Compound & Symmetry & System & Functional & Remark & Result & experiment \\
\hline
Sc4BBi2 & I4/mmm & - & HSE06 & - & DOS near EF (about ±0.2 eV) 0.577 states/eV per atom & - \\
scheelite-type calcium molybdate & I4_1/a & - & evGW@r²SCAN & - & calculated largest eigenvalue gap in the neighborhood of the Fermi level 6.458 eV; calculated HOMO-LUMO gap 6.458 eV & band gap = 4.5 eV (tetragonal scheelite, single crystal, optical absorption) \\
Sr2AgZn4Ga3 & P-4m2 & neutral Ag-on-Ga antisite (5-fold site), 30-atom cell, from the pure elements & MACE-MPA-0 (machine-learned potential) & - & E_f 0.40 eV & - \\
Hf4MnFe3 & P4/mmm & (110) facet, 6.6 Å thick film & r2SCAN & - & DOS near EF (about ±0.2 eV) 0.830 states/eV per atom; degree of spin polarisation around EF -36.95 %; maximum site-projected spin moment 3.538 μ_B & - \\
Y3AgZn2 & P4/mmm & (101) surface, 10.1 Å film & r2SCAN & - & DOS near EF (about ±0.2 eV) 0.907 states/eV per atom & - \\
cadmium metatantalate (CdTa2O6) & C2/m & - & MS-PBEl & - & volume 13.8 Å3/atom & - \\
Mg2Fe3Sn & R-3m & Cd replacing Mg, site fraction 1/8 & PBEsol+DMFT & - & highest long-lived on-site d-electron moment in the paramagnetic (PM) phase 1.745 μ_B; maximum equal-time d-shell moment 2.278 μ_B & - \\
Au2AgTe4 & C2/c & - & optPBE-vdW & - & DOS near EF (about ±0.4 eV) 0.419 states/eV per atom & - \\
BaScSn & P4/nmm & - & MACE-MPA-0 (machine-learned potential) & - & bulk modulus B0 22 GPa & - \\
Ba2CaF6 & Immm & - & r2SCAN & - & a-axis lattice constant 4.217 Å; lattice parameter b 5.993 Å; lattice parameter c 12.50 Å; ρ_calc 4.508 g/cm3; average nearest-neighbor distance ⟨dNN⟩ 2.462 Å; shortest nearest-neighbor distance 2.380 Å & - \\
Ti2W & P2_1/m & - & N12 & - & calculated energy band gap 0.00 eV & - \\
BaCuSi & P4/nmm & neutral H interstitial, 24-atom host supercell & r²SCAN+SOC & - & DOS near EF (about ±0.4 eV) 0.500 states/eV per atom & - \\
Na2TiO3 & - & film with its surfaces parallel to the (001) planes, thickness ≈ 8 Å & r2SCAN & - & valence band maximum below the vacuum level 5.30 eV & - \\
AuNiSb & F-43m & - & r2SCAN & - & formation energy from the elements -0.07 eV/atom & - \\
Zr2CuAs4 & P-4m2 & neutral Kr interstitial, 28-atom cell, from the pure elements & PET-OMat-S (machine-learned potential) & - & E_f 5.25 eV & - \\
PtGaSi & P4/nmm & - & PET-OMat-S (machine-learned potential) & without LO-TO splitting & maximum zone-center phonon frequency (no LO-TO splitting) 298 cm^-1 & - \\
MgPbSe2 & C2/m & (100) facet, 10.1 Å thick film & HSE12 & - & electron affinity (EA) 3.54 eV & - \\
Sc2GeTe & R-3m & As replacing Te, site fraction 1/7 & r2SCAN & - & a-axis lattice constant 3.994 Å; lattice parameter c 19.97 Å; avg. dopant–NN distance (6 neighbors) 2.825 Å; change in cell volume per atom -1.730 % & - \\
alpha-calcium fluoride & - & Nb replacing Ca, site fraction 1/8 & GAM & - & energy of substitution 7.29 eV & - \\
KAgC2 & P4/mmm & (110) facet, 12.0 Å thick film & PBEsol & - & surface energy 0.15 J/m2 & - \\
V3GaO8 & Cm & Ti replacing vanadium (site 1 of 3), 16.7% Ti substitution & PBEsol & - & net spin magnetisation per cell 3 μ_B; maximum site-projected spin moment 0.677 μ_B & - \\
Ru4Rh & P-3m1 & - & MACE-MPA-0 (machine-learned potential) & - & volume 13.9 Å3/atom & - \\
YSc6Se7S & P1 & close pair & PBEsol & - & DOS near EF (about ±0.4 eV) 0.441 states/eV per atom; pair binding energy (negative = bound) 0.242 eV & - \\
Pt9In2Bi & P4/mmm & Sb replacing Bi, site fraction 1/4 & r²SCAN+SOC & doubtful: it includes the strain energy of another functional's geometry & energy of substitution -0.96 eV & - \\
Co5Pd & P4/mmm & (110) facet, 3.6 Å thick film & AM05 & - & electron work function 4.52 eV & - \\
BaFeN3 & P-1 & neutral missing N atom (site 1 of 3), 30-atom host supercell & PBEsol+DMFT & - & highest long-lived on-site d-electron moment in the paramagnetic (PM) phase 1.119 μ_B; maximum equal-time d-shell moment 2.067 μ_B & - \\
ZrW2 & P6_3/mmc & - & PBEsol & - & DOS near EF (about ±0.4 eV) 0.584 states/eV per atom & - \\
AgAl3As2Te2 & P-4m2 & - & r2SCAN & - & volume 26.6 Å3/atom & - \\
GeSi7 & I-42m & P substituting for Si (site 2 of 3), 1 in 28 & PET-OMat-S (machine-learned potential) & - & energy of substitution 0.10 eV & - \\
barite (barium sulfate) & - & Cs replacing Ba, site fraction 1/8 & r²SCAN+rVV10 & - & net spin magnetisation per cell 1 μ_B; maximum site-projected spin moment 0.098 μ_B & - \\
TaPt2SSe5 & Cm & two-dimensional crystal, 1 monolayer & r²SCAN+D3(BJ) & - & cleavage energy 0.42 J/m2 & - \\
Sc2Cr2CSi2 & C2/m & neutral Si-on-C antisite defect, 28-atom host supercell & mBEEF & - & DOS near EF (about ±0.4 eV) 0.411 states/eV per atom & - \\